[RPBE] MnFeCoPd (Pmm2), on the lattice of MnFeCoNi: computed electronic band gap = 0.00 eV
[PBE] tetragonal HfO2, -3.6% biaxial strain in the (100) plane: conduction-band effective mass = 0.77 m_e
[PBEsol] Pb2BiPO6 (P4/mmm, tetragonal): V/N = 14.0 A^3/atom
[PBE] CuGaOS (P3m1, trigonal): V/N = 15.8 A^3/atom
[PET-OMat-S (machine-learned potential)] pyrite-type PdSe2: V/N = 20.6 A^3/atom [measured: PdSe2 (Pbca): volume 21.20 Å³/atom (diffraction)]
[rev-vdW-DF2] BaPbO2 (Pma2, orthorhombic), +2% uniaxial strain along [100]: elastic strain energy = 1.985 meV/atom, uniaxial stress (tension positive) = 1.688 GPa
[HSE06+D3(BJ)] Na3BiSe4 (I-43m, cubic): computed direct gap Eg,dir = 0.679 eV
[PBEsol] EuSrAsI (R3m, rhombohedral), +4.5% shear strain between [1-100] and [0001]: average nearest-neighbor distance ⟨dNN⟩ = 3.044 Å, shortest Eu–neighbor distance in the first coordination shell = 2.944 Å, maximum distance from Eu to its first-shell neighbors = 2.974 Å